Simulation summary

tetragonal Rb2TlScCl6 (P4/mmm) was studied in DFT (r2SCAN), where its lattice constant a equals 5.491 Å, its lattice constant c equals 11.03 Å, its density equals 3.160 g/cm³ and its mean distance to the nearest neighbour equals 2.797 Å.

Within HSE06+D3(BJ), orthorhombic TaWV2S8 (Pmm2) (moments aligned ferromagnetically) is found to have a largest spin moment on one atom of 1.504 μB.

C6H15N3O7 (P21) (at 2 GPa) was studied in r²SCAN+D3(BJ), where its volume equals 7.6 Å³/atom. As measured, C6H15N3O7 (P21) at ambient pressure has a volume of 8.83 Å³/atom (293 K, diffraction).

Within CHGNet 0.3.0 (machine-learned potential), MnP-type VS (under biaxial strain of -2.4% in the (010) plane, other dimensions fixed) is found to have an energy relative to the unstrained cell of 20.30 meV/atom and a mean in-plane stress, positive in tension of -11.05 GPa.

TaPt3Se6Te2 (P3m1) was studied in DFT-LDA (remark: doubtful: it includes the strain energy of another functional's geometry), where its formation energy equals -0.43 eV/atom.

C2As2F12N2Te4 (P21/c) was studied in r²SCAN+D4 (remark: doubtful), where its mean electron effective mass equals 2.79 m_e.

monoclinic PtMoO4 (P2/c) was studied in PET-OMat-S (machine-learned potential), where its volume equals 11.4 Å³/atom.

Within BEEF-vdW, Au6InSn2 (C2/m) is found to have a calculated band gap of 0.00 eV.

Within DFT (PBEsol), cubic MgIrAgIn (P-43m) is found to have a formation energy of -0.20 eV/atom.

Within DFT (r2SCAN), Ba2CuAs2 (Cmc21) is found to have a volume of 31.7 Å³/atom.

monoclinic LuSc5SiSe3S2 (Cm) was studied in PET-OMat-S (machine-learned potential), where its volume equals 20.1 Å³/atom.

Li4Co7O16 (P21) was studied in hybrid DFT (HSE06), where its volume equals 9.5 Å³/atom.